First-principles data

| crystal | space group | case | functional | remark | result | experiment |
|---|---|---|---|---|---|---|
| Ca2 O5 W1 | C2, #5 | - | r²SCAN | signs depend on the cell's orientation | piezoelectric coefficient e14 -0.04 C/m2; piezoelectric coefficient e16 0.02 C/m2; piezoelectric coefficient e21 0.02 C/m2; piezoelectric coefficient e22 0.98 C/m2; piezoelectric coefficient e23 -0.18 C/m2; piezoelectric coefficient e25 0.11 C/m2 | - |
| Ca1 Cs6 S4 | P6_3mc, #186 | at T = 300 K | r2SCAN+rVV10 | - | intragrain lattice thermal conductivity along a for a grain size of 100 nm 0.38 W/m·K; κL along b in a single 100 nm grain 0.38 W/m·K; c-axis lattice thermal conductivity of a single 100 nm grain 0.36 W/m·K | - |
| Ni2 O6 Sr1 Te1 | R3, #146 | - | r2SCAN+U | without LO-TO splitting | highest optical phonon frequency at Γ 711 cm⁻¹ | - |
| Al2 As4 Ca3 | C2/c, #15 | - | r²SCAN | - | static dielectric constant 18 | - |
| C1 N2 O2 Y2 | P-3m1, #164 | - | r²SCAN | - | frequency of the highest polar LO mode 2229 cm⁻¹ | - |
| Dy3 Ga1 Ni1 Se7 | P6_3, #173 | at T = 300 K | r²SCAN | - | 50% thermal conductivity accumulation frequency at 100 nm grain size 34 cm⁻¹; 90% thermal conductivity accumulation frequency at 100 nm grain size 90 cm⁻¹ | - |
| Ag2ScGaS4 | I-4 | - | r²SCAN | - | Ag-projected mean phonon frequency 65 cm⁻¹; Sc-projected mean phonon frequency 225 cm⁻¹; Ga-projected mean phonon frequency 177 cm⁻¹; S-projected mean phonon frequency 247 cm⁻¹ | - |
| Ag2 Al1 B1 S4 | I-4, #82 | - | r²SCAN | - | CBM shift per unit temperature at 300 K excluding lattice expansion -0.18 meV/K; conduction band edge shift due to zero-point motion in a fixed cell -50 meV; electron–phonon renormalisation of the conduction band minimum at 300 K with fixed lattice parameters -84 meV | - |
| Ba2 Ge1 S2 Se2 | P2_1/m, #11 | - | r2SCAN+rVV10 | - | ΔHf -1.7 eV per atom | - |
| C5 Ta2 Zr3 | R-3m, #166 | - | r²SCAN | - | u_rms of Zr along c at 298 K 0.051 Å; r.m.s. amplitude of thermal vibration of Zr transverse to the c-axis at T = 298 K 0.049 Å; u_rms of Ta along c at 298 K 0.049 Å; r.m.s. amplitude of thermal vibration of Ta transverse to the c-axis at T = 298 K 0.055 Å; u_rms of C along c at 298 K 0.058 Å; r.m.s. amplitude of thermal vibration of C transverse to the c-axis at T = 298 K 0.059 Å | - |
| MgHgTe2 | Pmn21 | - | r2SCAN+rVV10 | - | maximum phonon wavenumber 274 cm⁻¹; maximum ωLO(Γ) 274 cm⁻¹; phonon band center 122 cm⁻¹; θD (from mean phonon frequency) 233 K; largest phonon band gap 95 cm⁻¹; zero-point energy 22.6 meV/atom | - |
| Cd2 O7 V2 | C2/m, #12 | at T = 300 K | r²SCAN | - | phonon frequency below which 50% of the heat is carried 53 cm⁻¹; phonon frequency below which 90% of the heat is carried 252 cm⁻¹ | - |
| K2NiF4-type Ba2SnO4 | - | conduction-band electrons | HSE06 with spin–orbit coupling | - | max. power factor/τ (T = 300 K) 2.5 ×10¹⁰ W/(m K² s); max. power factor/τ (T = 600 K) 7.0 ×10¹⁰ W/(m K² s); max. power factor/τ (T = 900 K) 13 ×10¹⁰ W/(m K² s) | - |
| Sb1 Sc1 Se3 | P2_1/m, #11 | at T = 600 K | r2SCAN+rVV10 | - | median phonon group velocity (heat-carrying modes, minimum-κ direction) 1.4 km s⁻¹; median lifetime of the phonons responsible for heat conduction along the hardest heat-flow direction 54 ps | - |
| GaTe | R-3m | at 300 K | r2SCAN+rVV10 | - | a-axis lattice thermal conductivity 14 W/m·K; κph ∥ b 14 W/m·K; lattice thermal conductivity along the c axis 1.6 W/m·K | GaTe (C2/m): thermal conductivity = 8 W/(m K) (single crystal, 300 K, laser flash) |
| O4 Sc1 V2 | I4_1/amd, #141 | - | r²SCAN | - | first-neighbor distance r(Sc–O) 1.98 Å; first-neighbor distance r(V–O) 2.06 Å | - |